Computed values

| Compound | Space group | Method | Remark | Calculated VBM–CBM gap [eV] | experimental value |
|---|---|---|---|---|---|
| Cs2CuHCl6 | C2/m, #12 | HSE06 | - | 1.68 | - |
| Hg(NH2)Br | Pmma, #51 | vdW-DF3-opt2 | - | 2.02 | - |
| NaMgTlPb | F-43m | r2SCAN | - | 0.00 | - |
| GeIBr | F-43m | HSE06 | - | 3.01 | - |
| BaSrTh2O6 | Pmc21, #26 | r2SCAN | - | 4.69 | - |
| NaBiO2 | C2/c, #15 | HSE06 | - | 2.00 | - |
| Ba2CaBr6 | P-62m, #189 | HSE06 | - | 4.47 | - |
| TiO(SO4) | Pnma | HSE06 | - | 4.92 | - |
| CsIO3 | R3m, #160 | G0W0 with spin-orbit coupling | - | 5.02 | band gap 4.2 eV (powder) |
| Ag2HgGa2Te5 | Cm | HSE06+D3 | - | 0.45 | - |
| Tl3AsSe3 | R3m, #160 | DD-r2SCANH with spin-orbit coupling | - | 1.07 | band gap 1.3 eV |
| LiBeSb | F-43m, #216 | DD-r2SCANH with spin-orbit coupling | - | 1.40 | - |
| Cu9Ga13S24 | P-4, #81 | HSE06+D3 | - | 1.98 | - |
| Pr2Ti2O5S2 | I4/mmm, #139 | r2SCAN | 4f levels left out | 1.23 | - |
| BiSb(PO4)2 | Pm, #6 | HSE06 | - | 5.12 | - |
| ThHgAsP | P3m1, #156 | HSE06 | - | 1.54 | - |